Simulation summary

- rock salt CsI: DFT-PBEsol static relative permittivity 6; vs measured: CsI (Pm-3m): static permittivity 6.59
- wurtzite AlSb, -2.4% biaxial strain parallel to (0001): DFT-PBE (remark: doubtful) static relative permittivity 13; vs measured: unstrained AlSb (F-43m): static permittivity 12.04
- rock salt ClLi (Fm-3m), +2.4% biaxial strain parallel to (110): DFT-PBEsol static relative permittivity 14; vs measured: unstrained ClLi (NaCl structure, Fm-3m): static permittivity 11.56 (200 K)
- SnSi3C4 (P-43m): DFT-PBEsol static relative permittivity 12
- β-N₄Si₃ (P6₃/m), -2.4% biaxial strain parallel to (0001): DFT-PBEsol static relative permittivity 8; vs measured: unstrained N4Si3 (β, P63/m): static permittivity 7.9 (ceramic, 298 K)
- TeSO6 (R-3), at 3 GPa: DFT-PBEsol static relative permittivity 20
- ordered AlSe₀.₅S₀.₅ (P-6m2): PBE+D3(BJ) static relative permittivity 8
- half-Heusler TaFeSb (F-43m): DFT-PBEsol static relative permittivity 36
- otavite (CCdO₃) (R-3c): DFT-r2SCAN static relative permittivity 10
- Al₃As₂InP₂ (Pmm2), in the GaAl₃P₂As₂ lattice: DFT-PBE static relative permittivity 11
- ordered Sc₀.₂₅Al₀.₇₅N (Pm-3m), [110] axis strained uniaxially by +3%: DFT-PBEsol static relative permittivity 43; vs measured: Sc0.25Al0.75N (wurtzite, P63mc): static permittivity 12.5 (film, along c, impedance spectroscopy)
- rhombohedral I₃Sb, at p = 4 GPa: PBE+D3(BJ) static relative permittivity 19; vs measured: I3Sb (R-3) at ambient pressure: static permittivity 9.1 (293 K, at 375 MHz)
- 2H-SiC (P63mc), +2.4% uniaxial strain along [1-100]: DFT-PBEsol static relative permittivity 11; vs measured: unstrained SiC (6H, P63mc): static permittivity 9.7 (298 K)
- Mg₅O₆Zn (Cmmm): DFT-PBEsol static relative permittivity 12
- ordered Ga₀.₅Al₀.₅N (Pmn2₁), at p = 6 GPa: DFT-PBEsol static relative permittivity 9
- HAlO2 (Pmn21): DFT-r2SCAN static relative permittivity 9
- ScGaAl2N4 (Pm): DFT-PBE static relative permittivity 11
- HfO₄Sn (Cmmm), +3% (001) biaxial strain, out-of-plane dimension fixed: DFT (LDA) static relative permittivity 20
- Ba2SnTiO6 (Fm-3m), +2% biaxial strain in the (001) plane, other dimensions held: DFT-PBE static relative permittivity 63
- ordered SnS₁.₅Se₀.₅ (P3m1), at p = 1 GPa: PBE+D3(BJ) (remark: doubtful) static relative permittivity 17
- O₄SiTi (Cmmm): DFT-PBEsol (remark: doubtful) static relative permittivity 105; vs measured: Ti0.5Si0.5O2 (alloy): static permittivity 23 (sol-gel film calcined at 600 C, 0.5 kHz to 13 MHz, approximate)
- TeZn (P6₃mc): DFT-PBEsol (remark: doubtful) static relative permittivity 11; vs measured: TeZn (zincblende): static permittivity 10.1 (unclamped)
- Cl₄Zr (P2/c), -1.2% biaxial strain parallel to (001): PBE+D3(BJ) static relative permittivity 6
- C₃Si (P-4m2), +2% (001) biaxial strain, out-of-plane dimension fixed: RPBE static relative permittivity 9